Calculated properties

InS in P-6m2 | PBE+D3(BJ) | calculated widest gap near the Fermi level: 0.750 eV | calculated gap between filled and empty levels: 0.750 eV; vs expt.: InS (Pnnm): band gap 1.9 eV (single crystal, 300 K, optical measurements)
α-V2O5 in Pmmn | GGA-PBEsol | calculated widest gap near the Fermi level: 1.763 eV | calculated gap between filled and empty levels: 1.763 eV; vs expt.: band gap 2.1 eV
Sb2S3, 2D slab | PBE+D3 | formation energy: -0.22 eV per atom
hexagonal TaSi2, (0001) slab, 4.4 Å thick layer | r²SCAN (remark: doubtful: it includes the strain energy of another functional's geometry) | surface energy: 2.30 J/m²
AuIn2 in Fm-3m, neutral missing Au atom (V_Au), supercell size: 24 atoms, chemical potential limit: In-rich | optB88-vdW (remark: doubtful: it includes the strain energy of another functional's geometry) | formation energy: 0.06 eV
V2N in I41/amd, (110) slab, 7.0 Å thick layer | GGA-PBE (remark: doubtful: it includes the strain energy of another functional's geometry) | surface energy: 2.77 J/m²
CuAu-type NiPt, (110) slab, 7.6 Å thick layer | DFT-LDA (remark: doubtful: it includes the strain energy of another functional's geometry) | surface energy: 2.63 J/m²
Ti4C3N in R-3m, (11-20) slab, 6.0 Å thick layer | MACE-MPA-0 (machine-learned potential) | surface energy: 3.24 J/m²
In5P3Sb2 in I-4m2 | GGA-PBEsol | shear modulus (Hill average): 25.57 GPa | Young's modulus (Hill average): 66.40 GPa | elastic constant C11: 95.26 GPa | elastic constant C12: 27.00 GPa | elastic constant C13: 43.24 GPa | elastic constant C33: 77.12 GPa
W2S3Se in P-6m2, neutral missing W atom (V_W) (site 3 of 3), 36-atom host supercell, chemical potentials taken from the elemental phases | r2SCAN+rVV10 (remark: doubtful: it includes the strain energy of another functional's geometry) | formation energy: 6.35 eV
HgCd2SeTe2 in I-4m2, (100) slab, 9.2 Å thick layer | HSEsol | calculated band gap: 1.53 eV
wurtzite AlN in P63mc | PBE+D3 (remark: doubtful: it includes the strain energy of another functional's geometry) | formation energy: -1.49 eV per atom; vs expt.: formation enthalpy -318.6 kJ/mol (hexagonal)